Ag1 Pb3 Sb1 Te5 (R3m) by r2SCAN+rVV10 => E$_f$ -0.31 eV per atom
Li1 Mg1 Pb1 (P$\bar{6}$2m) by r²SCAN => magnetic moment per atom 0.00 μB/atom
ordered LaMg$_{1.5}$Zn$_{0.5}$ (P6$_3$/mmc) by r²SCAN (remark: the magnetic order is undecided) => magnetic moment per atom 0.08 μB/atom
Cd2SiO4 (I-42m) by r²SCAN => E$_f$ -2.03 eV per atom
Ca1 Sn3 (Pm$\bar{3}$m) by GGA-PBEsol => PBEsol orientation-averaged coefficient of linear thermal expansion α at 300 K in the full quasiharmonic approximation 25.4 10⁻⁶/K, fraction of the positive thermal expansion canceled by negative-Grüneisen modes at 300 K (PBEsol) 0.0 %, adiabatic temperature rise per unit pressure at 300 K (PBEsol) 12.2 K/GPa
Cl2O (I41/amd) by r²SCAN => Cl EFG V$_{zz}$ 63.72 10²¹ V/m², field-gradient asymmetry (V$_{xx}$ − V$_{yy}$)/V$_{zz}$ at the Cl nucleus 0.06, ³⁵Cl nuclear quadrupole resonance frequency 62.98 MHz, ³⁵Cl NQCC 125.88 MHz
sodium iron trifluoride (NaFeF$_3$) (Cc) by r2SCAN+U => computed E$_g$ 2.93 eV
half-Heusler ZrIrSb by HSE => computed min. direct gap 2.54 eV [lab value: smallest direct gap = 1.9 eV (powder, diffuse reflectance)]